Formula & Space group & System & Theory & Result & experiment \\
\hline
LaCrTeO6 & P-31c & - & r2SCAN & maximum local magnetic moment 2.40 Bohr magnetons; saturation magnetic polarisation J_s 0.00 T; ferromagnetic stabilization energy relative to the lowest competing magnetic order -7 meV per magnetic atom & - \\
Ba2CoSbO6 & C2/m & - & r2SCAN & computed electronic band gap 0.42 eV & - \\
ordered CsAuSe0.5S0.5 & Amm2 & - & HSE06 & computed electronic band gap 2.69 eV & - \\
Fe2IrTcO8 & Cmm2 & - & r2SCAN & density ρ 7.03 g/cm³; cohesive energy of the solid 5.19 eV per atom; electronic DOS g(E_F) 0.166 per eV per atom & - \\
NdZrAs & P4/nmm & - & r2SCAN+rVV10 & density ρ 7.24 g/cm³; energy relative to the most stable decomposition products 44 meV atom⁻¹; electronic DOS g(E_F) 0.54 per eV per atom & - \\
LiBOF2 & Cmc21 & - & PBE & net spin moment 0.00 μ_B/atom & - \\
MnFeF6 & P2/c & - & r2SCAN+U & maximum local magnetic moment 4.03 Bohr magnetons; saturation magnetic polarisation J_s 0.00 T; ferromagnetic stabilization energy relative to the lowest competing magnetic order -63 meV per magnetic atom & - \\
KMgSb & P4/nmm & - & DD-r2SCANH with spin-orbit coupling & excess of the smallest direct bandgap over the fundamental bandgap at the DD-r2SCANH level 0.01 eV & - \\
Cu2WS4 & P-42m & - & r2SCAN+rVV10 & density ρ 4.85 g/cm³; energy relative to the most stable decomposition products 41 meV atom⁻¹; cohesive energy of the solid 4.65 eV per atom & - \\
U2ReOs2 & Cmcm & - & r2SCAN & density ρ 19.96 g/cm³; cohesive energy of the solid 7.03 eV per atom; electronic DOS g(E_F) 0.65 per eV per atom & - \\
copper(II) chloride & C2/c & - & r2SCAN+rVV10 & ferromagnetic stabilization energy relative to the lowest competing magnetic order -1.9 meV per magnetic atom & - \\
FeAsSe & P21/c & - & r2SCAN & net spin moment 0.00 μ_B/atom & - \\
Sc2GeF8 & P4/nmm & - & r2SCAN+rVV10 & net spin moment 0.00 μ_B/atom & - \\
Ba3Er4O9 & R32 & - & PBE & atomic volume 16.9 A^3/atom & Ba3Er4O9 (R3): volume 16.76 Å³/atom (diffraction) \\
LiBO2 & Cc & - & r2SCAN & density ρ 2.89 g/cm³; cohesive energy of the solid 5.92 eV per atom & LiBO2 (P21/c): density 2.18 g/cm³ \\
titanium silicon carbide & P63/mmc & - & PBE & atomic volume 12.1 A^3/atom & volume 11.89 Å³/atom (diffraction) \\
Cs2CoMnS4 & C2/c & - & r2SCAN & computed electronic band gap 0.29 eV & - \\
lanthanum fluoride & P63/mmc & NM calculation & r2SCAN & E_f -4.49 eV per atom & LaF3 (P-3c1): formation enthalpy -1732 kJ/mol \\
SrCuN & Cmcm & - & r2SCAN & E_f -0.51 eV per atom & - \\
ReOF2 & Cc & - & r2SCAN & atomic volume 13.4 A^3/atom & - \\
alpha-boron oxide & P3121 & - & HSE06 & atomic volume 9.5 A^3/atom & volume 9.05 Å³/atom (diffraction) \\
(SOCl2)2(Cl2) & P21/c & - & r2SCAN+D4 & net spin moment 0.00 μ_B/atom & - \\
chromium vanadate & I41md & element: Cr & PBEsol+U+V (U and V by linear response) & highest PBEsol+U+V on-site magnetic moment 2.43 Bohr magnetons & - \\
CuVO2 & C2/m & - & r2SCAN & atomic volume 10.9 A^3/atom & - \\
CsRb2YBr6 & C2/c & - & HSE06 & computed E_g (direct) 5.59 eV & - \\
Zr5Pt3O & P63/mcm & - & r2SCAN & atomic volume 17.4 A^3/atom & - \\
Pd3Bi & P63/mmc & - & r2SCAN & E_f -0.21 eV per atom & - \\
3C-silicon carbide & - & - & AFQMC on the volume (with the RPA's size correction and r2SCAN's curve) & AFQMC equilibrium volume 10.36 A^3/atom; AFQMC bulk modulus 225 GPa & volume 10.35 Å³/atom (diffraction), bulk modulus 220 GPa (β) \\
Ba2FeOsO6 & Fm-3m & - & r2SCAN & maximum local magnetic moment 3.83 Bohr magnetons; saturation magnetic polarisation J_s 0.00 T; ferromagnetic stabilization energy relative to the lowest competing magnetic order -6 meV per magnetic atom & - \\
CsCN & R3m & - & HSE06 & computed E_g (direct) 7.07 eV & - \\
KBa4Pb3 & I4/mcm & - & the learned potential PET-MAD, at its own relaxed structure and not DFT's & MLIP-relaxed volume 45.42 A^3/atom; E_form (relaxed and evaluated with an ML potential) -0.644 eV per atom; energy above the hull after geometry optimization with a machine-learning force field alone 43 meV atom⁻¹ & - \\
NbB6 & Pm-3m & - & PBE & density ρ 3.87 g/cm³; energy relative to the most stable decomposition products 689 meV atom⁻¹; cohesive energy of the solid 5.98 eV per atom; electronic DOS g(E_F) 0.42 per eV per atom & - \\